First-principles data

1. Mg2CaSb2 (space group P-3m1): HSE06 volume per atom 28.4 A^3/atom; vs experiment: volume 28.51 Å³/atom (diffraction)
2. Sn3SeS2 (space group Pnma): r2SCAN+rVV10 volume per atom 25.5 A^3/atom
3. Be2Pd (space group Fd-3m): PBEsol volume per atom 9.8 A^3/atom
4. CuCaLiGeS4 (space group Pc): r²SCAN volume per atom 21.2 A^3/atom
5. YTm3O6 (space group Ibca): HSE06 volume per atom 14.2 A^3/atom
6. Zr3BiTe2 (space group P-62m): r²SCAN volume per atom 24.9 A^3/atom
7. layered hexagonal MoMgN2: HSE06 volume per atom 9.5 A^3/atom; vs experiment: volume 9.68 Å³/atom (298 K, diffraction)
8. Ba3MnO4(PO4) (space group R3m): HSE06 volume per atom 15.2 A^3/atom
9. Ga3GeSbAs2 (space group Imm2): r2SCAN+rVV10 volume per atom 24.2 A^3/atom
10. Mn3Ag4O8 (space group R-3m): r2SCAN+U volume per atom 12.0 A^3/atom
11. Al3Ca3SrSi5 (space group P3m1): r²SCAN volume per atom 22.5 A^3/atom
12. FrH (space group P63/mmc): r²SCAN volume per atom 41.5 A^3/atom
13. ReB (space group P63/mmc): r²SCAN volume per atom 10.6 A^3/atom
14. MnFe3Co4 (space group Im-3m): r²SCAN volume per atom 11.5 A^3/atom
15. 2H-WSe2 (space group P63/mmc): r2SCAN+D4 volume per atom 20.8 A^3/atom; vs experiment: volume 20.15 Å³/atom (diffraction)
16. GaNbSi (space group Cmcm): rev-vdW-DF2 volume per atom 15.5 A^3/atom
17. Hf12Mg3YC4N12 (space group R-3m): r²SCAN volume per atom 11.8 A^3/atom
18. Sc4YN4 (space group I4/m): PBEsol volume per atom 13.2 A^3/atom
19. SnSb2Te4 (space group R-3m): rev-vdW-DF2 volume per atom 32.5 A^3/atom; vs experiment: volume 31.94 Å³/atom (diffraction)
20. WTiCu4Li2Te8 (space group I-4m2): HSE06 volume per atom 29.5 A^3/atom
21. AlY2TeSeBr5 (space group C2): r²SCAN volume per atom 35.1 A^3/atom
22. SnIn7O12 (space group Pa-3): r²SCAN volume per atom 13.2 A^3/atom
23. Nb2HfB2N2 (space group R-3m): rev-vdW-DF2 volume per atom 10.3 A^3/atom
24. Sc9ZnN10 (space group R3m): r²SCAN volume per atom 11.5 A^3/atom
25. LaScO3 (lanthanum scandium oxide) (space group P42mc): r²SCAN volume per atom 13.3 A^3/atom; vs experiment: LaScO3 (Pnma): volume 13.31 Å³/atom (diffraction)
26. Cd3HgAs2I3 (space group Pbca): HSE06 volume per atom 32.4 A^3/atom
27. Au5ZrSc4 (space group P4/m): r²SCAN volume per atom 19.4 A^3/atom
28. Ba2SrIr2O9 (space group P63/mmc): HSE06 volume per atom 14.2 A^3/atom
29. Sn4Ge3Si (space group P-43m): r²SCAN volume per atom 28.4 A^3/atom
30. TlPO3 (thallium(I) metaphosphate) (space group P-421c): r²SCAN volume per atom 16.1 A^3/atom
31. B2OS2 (space group P-3m1): HSE06 volume per atom 14.4 A^3/atom
32. SnFe5 (space group P-3m1): r²SCAN volume per atom 13.1 A^3/atom